Computed values

At the HSEsol level, Co2CuAl (space group Fm-3m) (on the lattice of Rh2CuAl) shows a magnetic moment of 0.87 μB/atom.
According to DFT-PBEsol, Heusler FeCo2Ge (space group #225) (+2.4% [110] uniaxial strain, lateral dimensions fixed) has a magnetic moment of 1.37 μB/atom. As measured, unstrained FeCo2Ge (Fm-3m) has a saturation moment per atom of 1.525 μB (polycrystal, magnetometry).
According to BLYP+SOC, L12 TiCo3 (space group Pm-3m) (-1.2% biaxial strain in the (110) plane) has a magnetic moment of 0.63 μB/atom.
At the B3PW91 level, strontium lanthanum ruthenium oxide (Sr2LaRuO6) (space group #2) (remark: not the ground state) shows a magnetic moment of 0.30 μB/atom.
At the LDA (VWN) level, the Fe-Ir-Rh compound FeIr2Rh (space group #119) (at 6 gigapascals) shows a magnetic moment of 0.62 μB/atom.
According to DFT-PBEsol, the Sc-Co-Pt-Ag compound ScCoPtAg (space group #47) has a magnetic moment of 0.19 μB/atom.
At the DFT (r2SCAN) level, calcium cobalt manganese germanide (CaCoMnGe2) (space group #119) (+1% equibiaxial strain in (001)) shows a magnetic moment of 0.98 μB/atom.
At the TM level, C3 Cr1 Si1 Ta1 (space group #156) shows a magnetic moment of 0.25 μB/atom.
At the WC level, ReFePt (space group P3m1) (remark: not the ground state) shows a magnetic moment of 0.45 μB/atom.
According to DFT-PBEsol, the Ta-Ni-Rh-Zn compound TaNiRhZn (space group #119) (in the TaIrRhZn lattice) has a magnetic moment of 0.00 μB/atom.
According to DFT (r2SCAN), MnFePt (space group Imm2) (remark: not the ground state) has a magnetic moment of 2.39 μB/atom.
According to LDA+SOC, PrRuSi (space group P4/nmm) (on the lattice of PrCoSi) (remark: 4f moments left out) has a magnetic moment of 0.00 μB/atom.
According to DFT (r2SCAN), the Fe-Pb compound FePb (space group #65) has a magnetic moment of 1.35 μB/atom.
According to PBEsol+SOC, ordered CoAlSi0.5Ge0.5 (space group #74) has a magnetic moment of 0.14 μB/atom.
According to DFT-PBEsol, Fe2CoGe (space group P4/mmm) has a magnetic moment of 1.27 μB/atom. When Fe2CoGe (F-43m) is measured, the saturation moment per atom is 1.35 μB (polycrystal, 5 K, SQUID magnetometry at 5 T).
At the DFT (r2SCAN) level, manganese cobalt fluoride (MnCoF6) (space group #148) (remark: not the ground state) shows a magnetic moment of 0.75 μB/atom.